Simulation summary

- cubic ZnNaCs2F6 (No. 225), under an applied pressure of 4 GPa: SevenNet-l3i5 (machine-learned potential) lowest ω_opt(Γ) (< 0 if imaginary) 71.01 cm^-1
- NiCo2Sn2 (P3m1): PET-OMat-S (machine-learned potential) second-order elastic constant C44 45.29 GPa, polycrystalline Poisson's ratio ν (Hill average) 0.317, v_L (polycrystal) 4.738 km/s, polycrystalline shear wave velocity 2.451 km/s, Debye temperature from elastic constants 326.4 K
- monoclinic V2Ba2O7 (No. 12): HSE06 calculated VBM–CBM gap 4.89 eV; vs measured: V2Ba2O7 (P-1): band gap 3.09 eV (powder, UV-visible absorption edge)
- rhombohedral MgBa3C4N8 (No. 166): HSE06 calculated VBM–CBM gap 3.75 eV
- orthorhombic PdK2Cl3Br (No. 38): vdW-DF-cx calculated VBM–CBM gap 1.18 eV
- monoclinic AgNi3 (No. 12): HSEsol average volume per atom 12.4 Å³ per atom
- ZrNi2Cu3 (Cmmm): vdW-DF2 average volume per atom 14.6 Å³ per atom
- orthorhombic Ca6PdSb2Au3 (No. 71): AM05 (remark: doubtful: it includes the strain energy of another functional's geometry) energy of mixing ΔE_mix (reference states: Ca2PdAu and Ca2SbAu, both in space group Fm-3m) 12.70 meV/atom
- ScSbSe (P4/nmm): rev-vdW-DF2 average DOS within approximately ±0.4 eV of the Fermi level 0.461 states/eV per atom
- rhombohedral AlFe4VSi2 (No. 166), biaxially strained by -1.5% in the (10-10) plane: HSE06 perpendicular strain ε_⊥ along the (10-10) normal 0.849 %
- trigonal Zn2MgSrGe2 (No. 164), biaxially strained by -2.4% in the (0001) plane: r2SCAN average DOS within approximately ±0.2 eV of the Fermi level 0.114 states/eV per atom, strain energy per atom 13.51 meV/atom, average in-plane normal stress (+ tensile, − compressive) -4.472 GPa
- orthorhombic CuRuZr4 (No. 65), biaxially strained by +1% in the (100) plane: PBEsol (remark: without LO-TO splitting) maximum zone-center phonon frequency (no LO-TO splitting) 221 cm^-1
- rhombohedral ordered Al0.5Ga0.5N (No. 160), biaxially strained by +1.6% in the (0001) plane: LDA average volume per atom 11.0 Å³ per atom
- tetragonal RuBaAs (No. 129): MACE-MPA-0 (machine-learned potential) average volume per atom 28.9 Å³ per atom
- tetragonal Sr2Cs2PAs (No. 99): mBEEF average volume per atom 40.9 Å³ per atom
- tetragonal InNb5 (No. 123): r2SCAN bulk resistivity at room temperature 29.0 uOhm cm
- L12 Ni3Ge, biaxially strained by -4.5% in the (111) plane: LDA (remark: without LO-TO splitting) maximum zone-center phonon frequency (no LO-TO splitting) 390 cm^-1
- alpha-Ti, uniaxial [11-20] strain of +0.5%: PBEsol (remark: without LO-TO splitting) maximum zone-center phonon frequency (no LO-TO splitting) 194 cm^-1
- rhombohedral Sn2Au (No. 166), under +1.5% shear between [11-20] and [0001]: PET-OMat-S (machine-learned potential) (remark: doubtful: this method may have relaxed the cell to another structure than the given one; without LO-TO splitting) maximum zone-center phonon frequency (no LO-TO splitting) 96 cm^-1
- tetragonal ZnPb3S4 (No. 123): r²SCAN+SOC formation energy from the elements -0.51 eV per atom
- Ba4Zn3CdSn4 (Imm2): r2SCAN average volume per atom 32.4 Å³ per atom
- tetragonal ordered Sr0.5Ca0.5O (No. 123): HSE12 calculated min. direct gap 5.412 eV
- monoclinic YLuO4 (No. 8): revTPSS formation energy from the elements -3.03 eV per atom
- hexagonal CoRh2Mo3 (No. 187): HSE06 average DOS within approximately ±0.2 eV of the Fermi level 0.746 states/eV per atom, spin polarisation near the Fermi level -4.81 %
- tetragonal SnZn4SiO8 (No. 82): PBEsol formation energy from the elements -1.73 eV per atom
- rhombohedral Zn2CaSi (No. 166): optB88-vdW formation energy from the elements -0.18 eV per atom
- trigonal Sr2BaO3 (No. 164): HLE16 orientationally averaged electronic relative permittivity ε_r,∞ 3.333, static refractive index n(0) averaged over directions 1.826, birefringence (n_e − n_o) 0.000
- trigonal ZnBeTe2 (No. 156): M05 calculated min. direct gap 3.544 eV
- cubic Rh3SmC (No. 221): HSE06 average DOS within approximately ±0.4 eV of the Fermi level 0.900 states/eV per atom, spin polarisation near the Fermi level 82.89 %, maximum local spin moment 5.270 Bohr magnetons
- trigonal RuPbTeO6 (No. 149), biaxially strained by +1% in the (0001) plane: SOGGA average volume per atom 14.2 Å³ per atom
- Mg4SSe3 (Pm-3m), +1.6% uniaxial strain along [110]: PBEsol strain energy per atom 1.679 meV/atom, uniaxial stress (tension positive) 1.732 GPa
- trigonal PbSrTeO6 (No. 149): r2SCAN lowest ω_opt(Γ) (< 0 if imaginary) 88.39 cm^-1, orientationally averaged electronic relative permittivity ε_r,∞ 3.627, static refractive index n(0) averaged over directions 1.905, birefringence (n_e − n_o) -0.266